Computed values

At the PBEsol level, InGa2P3 (space group #44) (under 2 GPa pressure) shows a V/N of 21 Å3/atom.

According to PBEsol, cubic perovskite CsCdF3 (space group #221) (biaxial ε_∥ = -1.6%, (001) plane) has a V/N of 17 Å3/atom.

At the SevenNet-0 (machine-learned potential) level, SrZn2P2 (space group P-3m1) shows a V/N of 21 Å3/atom.

At the PBEsol level, InGaAl2S5O (space group #1) shows a V/N of 19 Å3/atom.

According to PBEsol, ordered Hg0.5Zn0.5S (space group #156) (biaxial ε_∥ = -1%, (10-10) plane) has a V/N of 22 Å3/atom.

According to PBEsol, YBa2Cu3O7 (space group #47) has a V/N of 13 Å3/atom. Experimentally, YBa2Cu3O7 (Pmmm) has a volume of 13.24 Å³/atom (diffraction).

At the GFN1-xTB (tight binding) level, WSe3 (space group #221) shows a V/N of 29 Å3/atom.

At the GFN1-xTB (tight binding) level, NbRu3O8 (space group #65) shows a V/N of 11 Å3/atom.

According to LDA, GaBNAs (space group #187) (+2% uniaxial strain parallel to [11-20]) has a V/N of 16 Å3/atom.

At the r2SCAN level, CdGa2PbO6 (space group #148) (under 3 GPa pressure) shows a V/N of 13 Å3/atom.

At the PBE level, W6Mo (space group #148) (biaxial ε_∥ = +4.5%, (0001) plane) shows a V/N of 17 Å3/atom.

At the revPBE level, BaTaO3 (space group Pm-3m) shows a V/N of 14 Å3/atom.

At the rigid-ion Morse (force field) level, sapphire (Al2O3) (under 5 GPa pressure) shows a V/N of 8 Å3/atom. When Al2O3 (R-3c) at ambient pressure is measured, the volume is 8.47 Å³/atom (diffraction).

At the PBEsol level, FeCoSi4 (space group #166) (-2.4% uniaxial strain parallel to [1-100]) shows a V/N of 13 Å3/atom.

According to PET-OMAD-S (machine-learned potential), ordered SnS0.5Te0.5 (space group #6) (biaxial ε_∥ = -1.5%, (010) plane) has a V/N of 29 Å3/atom.

At the r2SCAN level, CsKH6SnO6 (space group #146) (biaxial ε_∥ = +2%, (0001) plane) shows a V/N of 12 Å3/atom.

According to PET-OMat-S (machine-learned potential), NaSb (space group #14) has a V/N of 31 Å3/atom. In the lab, it shows a volume of 29.80 Å³/atom (diffraction).

At the PET-OMat-S (machine-learned potential) level, PbCdS2 (space group #160) (under 4 GPa pressure) shows a V/N of 28 Å3/atom.

At the PBEsol level, InCuS2 (space group P3m1) shows a V/N of 19 Å3/atom. Measurements on InCuS2 (I-42d) find a volume of 21.04 Å³/atom (diffraction).

According to GFN1-xTB (tight binding), ordered W0.5Mo0.5S2 (space group #51) (under 3 GPa pressure) has a V/N of 17 Å3/atom.

According to GFN1-xTB (tight binding), GeSi2N4 (space group #6) (biaxial ε_∥ = +1%, (100) plane) has a V/N of 12 Å3/atom.

At the LDA level, BiSbSe3 (space group #160) shows a V/N of 26 Å3/atom.

According to MACE-MPA-0 (machine-learned potential), Ru3Ag (space group Cmmm) has a V/N of 15 Å3/atom.

According to LDA, YScTa2O8 (space group #3) has a V/N of 11 Å3/atom.

According to r2SCAN, In5GaSb6 (space group C2/m) has a V/N of 28 Å3/atom.

At the PBE level, CdHgZnTe3 (space group #8) (Cm site ordering, fraction of unlike pairs = 57%) shows a V/N of 34 Å3/atom.

According to CHGNet 0.3.0 (machine-learned potential), ordered Mg0.5Cd0.5 (space group #156) (biaxial ε_∥ = +3%, (0001) plane) has a V/N of 23 Å3/atom. Experiment gives unstrained Mg0.5Cd0.5 (Pmma) a volume of 21.31 Å³/atom (diffraction).

At the SevenNet-0 (machine-learned potential) level, ScFe3Mn3Sn6 (space group #183) (biaxial ε_∥ = +0.75%, (0001) plane) shows a V/N of 18 Å3/atom.

At the PBEsol level, ordered W0.5Mo0.5Ge0.75Si1.25 (space group #6) (+2% uniaxial strain parallel to [010]) shows a V/N of 14 Å3/atom.

At the PBE level, PbI2 (space group #136) shows a V/N of 48 Å3/atom. In the lab, PbI2 (R-3m) shows a volume of 41.84 Å³/atom (diffraction).

At the r²SCAN+rVV10 level, NaMgAs (space group #129) (biaxial ε_∥ = -1.5%, (001) plane) shows a V/N of 22 Å3/atom. Experimentally, unstrained NaMgAs (P4/nmm) has a volume of 23.18 Å³/atom (diffraction).

At the PET-OMAD-S (machine-learned potential) level, ordered In0.5Ga0.5N (space group #115) (+1% uniaxial strain parallel to [110]) shows a V/N of 13 Å3/atom.